Within DFT (PBEsol), PbSi5C6 (Cm) is found to have a theoretical smallest direct gap of 1.007 eV. Within GLLB-SC, YSc2Ga3N6 (C2) is found to have a theoretical smallest direct gap of 3.126 eV. ordered In₀.₅Ga₀.₅N (P3m1) (under biaxial strain of -1.5% in the (0001) plane) was studied in DFT (r2SCAN), where its theoretical smallest direct gap equals 0.645 eV. Measurements on In0.5Ga0.5N (alloy, wurtzite, P63mc) find a band gap of 1.75 eV (film, 295 K, optical absorption). Within optB88-vdW, ordered ScTa₀.₅Nb₀.₅O₄ (P2) (+6.75% shear deformation between [010] and [100]) is found to have a theoretical smallest direct gap of 3.726 eV.